With DFT (r2SCAN), we obtain for ScTa2N (I4/mmm) a mass density of 11.65 g/cc, an energy above the convex hull of competing phases of 75 meV atom⁻¹, a cohesive energy (E_coh) of 7.20 eV/atom and a D(EF) of 0.56 per eV per atom. Calculations on lutetium digermanate (Lu2Ge2O7) (C2/m) with r²SCAN+U yield an average volume per atom of 13.6 Å³ per atom. Experimentally, Lu2Ge2O7 (P41212) has a volume of 12.43 Å³/atom (diffraction). Calculations on Sr3AlO4F (I4/mcm) with DFT (r2SCAN) yield a net magnetization of 0.00 μ_B/atom. Calculations on Ag3NbS4 (P-43n) with hybrid DFT (HSE06) yield a calculated min. direct gap of 1.12 eV and a calculated Eg^SOC of 1.11 eV.